Crystal & Space group & System & measured & Method & V/N [Å³ per atom] \\
\hline
Hg2AuCu & P4/mmm & - & - & rev-vdW-DF2 & 18.4 \\
Cd4HgZnSe6 & P3m1 & - & - & DFT (LDA) & 26.7 \\
CuSn2Sb & R3m & - & - & DFT (r2SCAN) & 24.3 \\
rock-salt ScS & - & under uniaxial strain of +3.6% in the [110] direction & unstrained ScS (Fm-3m): volume = 17.23 Å³/atom (diffraction) & DFT-PBEsol & 17.3 \\
TiSi & P4/mmm & - & - & hybrid DFT (HSE06) & 14.2 \\
Pb$_{2}$HgS$_{2}$Se & P-3m1, #164 & - & - & hybrid DFT (HSE06) & 25.4 \\
SrBi$_{2}$HfO$_{6}$ & R3, #146 & external pressure of 3 GPa & - & DFT (r2SCAN) & 15.1 \\
2H-WSe2 & P63/mmc & - & volume = 20.26 Å³/atom (diffraction) & r²SCAN+rVV10 & 20.7 \\